DFT results

PBEsol gives Fe1 P2 Rh1 Sr1 (I-4m2) a volume of 17 Å³ per atom.
HSE06+D3(BJ) predicts that Ta2Se (P4/nmm) (-2.4% uniaxial strain along [110]) has a volume of 17 Å³ per atom. When unstrained Ta2Se (P4/nmm) is measured, the volume is 18.67 Å³/atom (diffraction).